Computed values

formula; space group; system; method; remark; result; measured
Fe8Zr2SiGe3; Amm2; antiferromagnetic order between adjacent (100) planes; GGA-PBEsol; -; volume 12.8 A^3/atom; -
Cs4Au2PBi; Amm2; -; MS0; -; "photon energy at which the absorption coefficient reaches 10 μm⁻¹ 1.790 eV; reflectivity R(λ = 589 nm) 32.82 %; 589 nm refractive index 3.429; extinction coefficient k at 589 nm 0.895; 193 nm refractive index 1.171; extinction coefficient k at 193 nm 1.024"; -
GaFeO3; P63/mmc; ferromagnetic alignment; GGA-PBEsol; doubtful: the gap is so narrow that the bands may be crossed or inverted; calculated VBM–CBM gap 0.06 eV; GaFeO3 (Pna21): band gap 2.7 eV (approximate value, photocatalyst sample)
LaSO; Cmce; strained +1.2% in shear between [100] and [001]; GGA-PBEsol; without LO-TO splitting; highest Γ-point phonon frequency 502 1/cm; unstrained LaSO (Cmce): highest zone-centre phonon 498 cm⁻¹ (powder, Raman)
NbTe3; Cmcm; -; r2SCAN+rVV10; -; "N(E) within ~0.2 eV of E_F 0.414 states/eV per atom; Hill-averaged shear modulus G_H 26.59 GPa; E_VRH 66.30 GPa; polycrystalline Poisson's ratio ν (Hill average) 0.247"; -
AlPt12Mo3; P4/mmm; -; OFR2; -; net magnetic moment μ 0.30 μ_B/atom; -
Ni3Sb2; Ibam; ε_biax = -1% in the (001) plane; LDA; -; N(E) within ~0.2 eV of E_F 0.490 states/eV per atom; -
Zr2Pt2GaBi; I-42d; -; PET-OMAD-S (machine-learned potential); -; "C44 65.90 GPa; polycrystalline Poisson's ratio ν (Hill average) 0.309; polycrystalline longitudinal sound velocity 4.357 km/s; polycrystalline shear wave velocity 2.293 km/s; Debye temperature Θ_D from the average sound velocity 277.0 K"; -
MgCd7S6Se2; P3m1; -; HSEsol; -; calculated smallest direct gap 1.733 eV; -
CuLiPb2S2F2; P-4m2; ε_biax = -3.6% in the (001) plane; r²SCAN; -; "hole eff. mass (directional harmonic avg.) 0.995 m_0; E_strain 16.20 meV per atom; average in-plane stress (σ_xx + σ_yy)/2 (tensile > 0) -4.046 GPa"; -
C20H16Br2; P-1; ε_biax = -1.5% in the (001) plane; rVV10; -; calculated VBM–CBM gap 2.81 eV; -
Ta2PtSi2; Immm; -; PET-OMat-S (machine-learned potential); -; minimum optical phonon frequency ω_min at the Γ point (imaginary modes negative) 56.27 1/cm; -
CuLa3N3; P4/mmm; -; rSCAN; -; N(E) within ~0.2 eV of E_F 0.209 states/eV per atom; -
MoCrO6; P4/mmm; under 7.5 GPa; LDA; -; N(E) within ~0.2 eV of E_F 0.466 states/eV per atom; -
Ga3Ni2Mn; P4/mmm; -; PBEsol+DMFT; not the ground state; calculated VBM–CBM gap 0.00 eV; -
Ga2InSc2N5; I4mm; -; SOGGA11; -; electron band mass 0.30 m_0; -
BiSbTe2O7; C2/c; -; r²SCAN; -; electron band mass 0.70 m_0; -
Al3Co4Ta; P4/mmm; -; r²SCAN; -; N(E) within ~0.2 eV of E_F 0.361 states/eV per atom; -
C12H24N2S2; P-1; -; SevenNet-l3i5+D3(BJ) (machine-learned potential); -; volume 8.6 A^3/atom; -
Co2NiSi2; Pmma; -; GGA-PBEsol; -; volume 11.2 A^3/atom; -
Sn4Ga3AlO14; P1; using the AlGa3Ge4O14 cell parameters; HSE; doubtful: a control may not isolate what it is meant to, or may not be quite as described; calculated VBM–CBM gap 2.98 eV; -
AlGa6La; P4/mmm; +3% strain along the [110] axis, no transverse cell relaxation; r²SCAN; -; "mean nearest-neighbour (NN) spacing 2.666 Å; shortest Al–neighbor distance in the first coordination shell 2.701 Å; longest center-to-vertex distance in the Al coordination polyhedron 2.701 Å"; -
NbTa2Ti3Ge4; Amm2; ε_biax = -2% in the (001) plane; r²SCAN; -; "longest center-to-vertex distance in the Nb coordination polyhedron 2.726 Å; strain perpendicular to the (001) plane 1.467 %"; -
CuYSTe; R-3m; -; GGA-PBEsol; -; ΔH_f -1.14 eV per atom; -
PbAlPd2; P21/c; -; GGA-PBEsol; -; volume 18.0 A^3/atom; -
ReSSe; R3m; -; rev-vdW-DF2; -; volume 18.7 A^3/atom; -
C12H16HgN2S8; C2/m; -; r2SCAN+D3(BJ); -; electron band mass 1.56 m_0; -
Bi4O3Te3; R3m; -; rev-vdW-DF2; -; hole eff. mass (directional harmonic avg.) 0.190 m_0; -
PdK2S2; Cmc21; -; OFR2; -; electron band mass 0.80 m_0; -
PbZr4SiN2; P2/m; -; r²SCAN; -; volume 17.0 A^3/atom; -
ZnCu6Ni; P4/mmm; -; SevenNet-0 (machine-learned potential); -; "Hill-averaged shear modulus G_H 34.53 GPa; E_VRH 95.61 GPa; C11 188.6 GPa; C12 94.67 GPa; C13 125.5 GPa; C33 174.5 GPa"; -
NbMn2O6; C2/m; -; rVV10; -; incompressibility 58 GPa; -